Crystal, Symmetry, Case, Theory, Result, experiment
antifluorite K2Te, -, -, r²SCAN, energy required to separate the solid into free neutral atoms 2.55 eV atom⁻¹, cohesive energy 2.52 eV per atom (heats of formation)
AlB2-type LuB2, -, -, MS2, cell volume per atom 11.0 Å³ per atom, volume 11.26 Å³/atom (diffraction)
scheelite ZrGeO4, -, -, PBE0, bulk modulus 232 GPa, bulk modulus 238 GPa (high-pressure angle-dispersive powder X-ray diffraction)
chalcopyrite AgInSe2, I-42d, on the r2SCAN+rVV10 structure, B3LYP, calculated energy band gap 1.14 eV, band gap 1.24 eV (chalcopyrite)
Cd4As2I3, "Pa-3, No. 205", -, HSEsol, lattice parameter along the a axis 12.974 angstrom, a = 12.993 Å (diffraction)
α-BiFeO3, -, -, "HSE06, Reuss's bound, as under hydrostatic pressure", bulk modulus 92 GPa, "bulk modulus 100 GPa (powder, synchrotron XRD in a diamond anvil cell at room temperature)"
crocoite (PbCrO4), -, -, LDA, lattice parameter along the a axis 6.659 angstrom; unit cell dimension b 7.284 angstrom; c-axis length 8.539 angstrom; β angle 127.24 °, "b = 7.434 Å (290 K, time-of-flight neutron powder diffraction, on the paper's own axes)"
β-Mo2N, -, -, PBE+D3, shear modulus of a randomly oriented polycrystal 101 GPa; polycrystalline Young's modulus E 275 GPa; effective isotropic Poisson ratio 0.356; elastic stiffness c11 588 GPa; elastic stiffness c12 150 GPa; elastic stiffness c13 245 GPa, "Mo2N (fcc, Fm-3m): Young's modulus 401 GPa (film, nanoindentation)"
Gd(NO3)(OH)2, "P21, No. 4", -, HSE, calculated energy band gap 5.80 eV, -
AlB2-type ScB2, -, -, MS2, elastic stiffness c33 391 GPa; elastic stiffness c44 195 GPa; elastic stiffness c66 244 GPa, -
L21 Ni2TiGa, -, -, optB86b-vdW, spin contribution to the Ni magnetic moment 0.00 μB; spin contribution to the Ti magnetic moment 0.00 μB, -
IrO2, P42/mnm, -, GGA-PBE, lattice parameter along the a axis 4.529 angstrom, "a = 4.49, c = 3.14 Å (rutile)"
PbCl2-type SnCl2, -, -, rVV10, ΔEf -1.26 eV atom⁻¹, "formation enthalpy -325.1 kJ/mol (298 K, tabulated standard enthalpy of formation)"
monoclinic SrAl2O4, -, -, RPBE, ΔEf -2.88 eV atom⁻¹, "formation enthalpy -2338.9 kJ/mol (α, 298 K)"
diaspore (AlO(OH)), -, -, r2SCAN+rVV10, shear modulus of a randomly oriented polycrystal 124 GPa; polycrystalline Young's modulus E 296 GPa; effective isotropic Poisson ratio 0.192; elastic stiffness c11 355 GPa; elastic stiffness c12 95.9 GPa; elastic stiffness c13 76.9 GPa, "shear modulus 117.2 GPa (by Brillouin spectroscopy, on a single crystal)"
erbium bismuth tungsten oxide (ErBiW2O9), "Pnma, No. 62", -, r2SCAN+rVV10, cell volume per atom 13.4 Å³ per atom, "volume 13.79 Å³/atom (293 K, diffraction)"
praseodymium ruthenium phosphide (PrRu4P12), "Im-3, No. 204", -, r2SCAN+D4, ΔEf -0.78 eV atom⁻¹, -
KYbSiS4, "P21, No. 4", -, PBE+D3, spin contribution to the Yb magnetic moment 0.57 μB, -
rock-salt CaSe, -, -, BLYP, ωTO(Γ) 154 1/cm, zone-centre TO phonon 168 cm⁻¹
monazite LaPO4, -, -, optB88-vdW, lattice parameter along the a axis 6.535 angstrom; unit cell dimension b 7.102 angstrom; c-axis length 8.317 angstrom; β angle 126.58 °, "a = 6.839, b = 7.075, c = 6.508 Å (monazite, P21/n setting, powder XRD, on the paper's own axes)"
HoVO4, I41/amd, -, HSEsol, lattice parameter along the a axis 7.032 angstrom; c-axis length 6.187 angstrom, "a = 7.122, c = 6.289 Å (tetragonal zircon type, 300 K, powder XRD)"
calcium copper oxide (Ca2CuO3), "Immm, No. 71", -, r2SCANh, cell volume per atom 12.4 Å³ per atom, volume 12.56 Å³/atom (diffraction)
Ti3SiC2 MAX phase, -, -, vdW-DF-cx, magnetization M 0.00 Bohr magnetons per atom, -
α-WB, -, -, LAK, elastic stiffness c33 593 GPa; elastic stiffness c44 228 GPa; elastic stiffness c66 250 GPa, -